| crystal | symmetry | system | theory | result | experimental value |
|---|---|---|---|---|---|
| MoAl5 | P6322, No. 182 | +1% uniaxial strain along [0001] | r2SCAN meta-GGA | volume 15.2 Å³/atom | unstrained MoAl5 (P6322): volume 15.43 Å³/atom (diffraction) |
| CaCl2 | P42/mnm | - | DFT (PBEsol) | hole mass (harmonic mean over directions) 2.107 m_e | - |